DFT results

crystal	symmetry	system	theory	surface energy [J/m²]	experimental value
Cr2 Ni1 S4 (100)	C2/m, No. 12	top layer a half layer of Ni, then S	r2SCAN meta-GGA	0.9	-
Rb2 Se2 (10$\bar{1}$0)	P$\bar{6}$2m, No. 189	top layer Rb, then 2 Se, Rb and Rb2 Se2	r2SCAN+rVV10	0.4	-
Cs2 N4 Ni1 O12 (001)	P$\bar{1}$, No. 2	top layer O, then O and CsN	r2SCAN+U	0.1	-
Ba1 F7 Mg1 Mn1 (010)	P2$_{1}$/c, No. 14	top layer 2 F, then BaF	r2SCAN+U	0.7	-
BaCoF5	P212121	(110) surface, ending in half a plane of F over F, F, 2 F and BaCoF2	r2SCAN+U	0.4	-
B4 Co2 Mo1 (112)	Immm, No. 71	top layer B, then CoB	r2SCAN meta-GGA	2.1	-
C2H7FeO8P	P21/c	(010) surface, ending in H over O	r2SCAN+U+rVV10	0.5	-
Na4CdP2	R-3m	(0001) surface, ending in Na over P	r2SCAN+rVV10	0.3	-
Ba2 Pt1 Zn3 (111)	Fmmm, No. 69	top layer 2 Zn, then 2 Ba	r2SCAN meta-GGA	0.5	-
Rh1 Zr1 (021)	Cmcm, No. 63	top layer Rh1 Zr1, then Zr	r2SCAN meta-GGA	2.1	-
LaAsS	Pnma	(001) surface, ending in LaS over As	r2SCAN meta-GGA	1.0	-
MnV2O6	C2/c	(110) surface, ending in O (out of VO) over V (out of VO) and 2 O	r2SCAN+U	0.4	-
FeV2S4	C2/m	(20-1) surface, ending in S over VS	r2SCAN meta-GGA	0.4	-
ordered Mg$_{0.5}$Cd$_{0.5}$Te$_{0.25}$Se$_{0.75}$ (001)	C2, No. 5	top layer a half layer of Te, then Cd	r2SCAN+rVV10	0.7	-
Mo1 P4 (001)	C2/c, No. 15	top layer 2 P, then Mo	r2SCAN meta-GGA	1.1	-
Sc2CoAl4Ge2	I4/mmm	(101) surface, ending in Al over Ge	r2SCAN meta-GGA	1.5	-
In1 Pd2 Sr5 (110)	I4/mcm, No. 140	top layer a half layer of Sr$_{4}$Pd$_{2}$, then Pd	r2SCAN meta-GGA	0.6	-
Tb6CoTe2	Pmc21	(010) surface, ending in Tb over Te	r2SCAN+rVV10	0.9	-
dittmarite-type NH$_{4}$CoPO$_{4}$·H$_{2}$O (110)	-	top layer H, then a half layer of H, O and O	r2SCAN+U+rVV10	0.5	-
La1 O4 Y1 (010)	Cm, No. 8	top layer La1 O4 Y1, then La1 O4 Y1	r2SCAN meta-GGA	1.1	-
body-centered cubic Na (211)	-	top layer Na, then Na	r2SCAN meta-GGA	0.3	Na (Im-3m): mean surface energy 0.234 J/m² (estimated from the liquid's surface energy at the melting point)
Sr5V3O12F	P63/m	(10-11) surface, ending in half a plane of O over Sr, O, half a plane of O and SrVO	r2SCAN meta-GGA	0.7	-
Ca1 N1 Sn1 Sr1 (001)	Cmcm, No. 63	top layer Ca1 N1 Sn1 Sr1, then Ca1 N1 Sn1 Sr1	r2SCAN meta-GGA	0.6	-
ordered Ga$_{0.5}$Al$_{0.5}$F$_{3}$ (01$\bar{1}$2)	R$\bar{3}$, No. 148	top layer F, then 2 F	r2SCAN meta-GGA	0.9	-
Ca1 Mn2 P2 (10$\bar{1}$0)	P$\bar{3}$m1, No. 164	top layer MnP, then Ca	r2SCAN meta-GGA	1.3	-
F6 H6 O2 Zr1 (11$\bar{2}$)	C2/c, No. 15	top layer F, then H	r2SCAN+rVV10	0.4	-
Lu2TiO5	Pnma	(210) surface, ending in 4 O over O	r2SCAN meta-GGA	1.0	-
Ba4 Nb2 O9 (0001)	P6$_{3}$/m, No. 176	top layer a half layer of Ba, then 3 O	r2SCAN meta-GGA	0.6	-
Ag2 Cd1 Ge1 S4 (101)	I$\bar{4}$2m, No. 121	top layer a half layer of Cd, then S	r2SCAN meta-GGA	0.5	-
In1 Se1 Te2 (100)	P2$_{1}$/m, No. 11	top layer TeSe, then Te	r2SCAN+rVV10	0.3	-
C2 Hf1 Ta1 (110)	P4/mmm, No. 123	top layer C2 Hf1 Ta1, then C2 Hf1 Ta1	r2SCAN meta-GGA	1.6	-
TiTa2C3	Immm	(001) surface, ending in half a plane of TiC over TaC	r2SCAN meta-GGA	2.7	-